First-principles data

compound, symmetry, system, lab value, method, result
BiTaO4, I41/a, -, "BiTaO4 (P-1): band gap 2.77 eV (powder, UV-visible diffuse reflectance)", evGW@r2SCAN, theoretical minimum direct band gap 5.155 eV
Zn3TeS2, No. 24, -, -, PBEsol, theoretical minimum direct band gap 1.039 eV
GaPSSe3, P1, on the lattice of GaAsSSe3, -, PBE0, theoretical minimum direct band gap 3.841 eV
Rb3TeH, No. 221, -, -, MGGAC, theoretical minimum direct band gap 4.017 eV
Cs2LiAlCl6, No. 225, +0.75% biaxial strain in the (111) plane, -, HSE06, theoretical minimum direct band gap 5.310 eV; energy relative to the unstrained structure 0.461 meV per atom; mean in-plane normal stress in the tension-positive convention 0.368 GPa
Pb2GeSSe2, No. 44, on the lattice of Pb2SnSSe2, -, HISS, theoretical minimum direct band gap 1.110 eV
Na2HfAs2, P-3m1, on the lattice of Na2ThAs2, -, HSE06, theoretical minimum direct band gap 1.247 eV
Ba2HfSe4, No. 139, +1% biaxial strain in the (001) plane, -, HSE06, theoretical minimum direct band gap 1.405 eV; energy relative to the unstrained structure 2.103 meV per atom; mean in-plane normal stress in the tension-positive convention 1.053 GPa